We ran DFT-r2SCAN on YCu in No. 221 and found that its largest normal-mode wavenumber at the simulation cell's Brillouin-zone center is 168.2 cm⁻¹, its ν_VRH is 0.286, its longitudinal acoustic velocity (polycrystalline average) is 4.515 km s⁻¹, its transverse wave speed cT in a polycrystalline solid is 2.470 km s⁻¹ and its θD from the mean sound velocity is 298.3 K. In the lab, it shows a Poisson's ratio of 0.3 (from measured elastic constants). In the lab, YCu (Pnma) shows a Debye temperature of 260 K (calorimetric, calorimetry 2-80 K).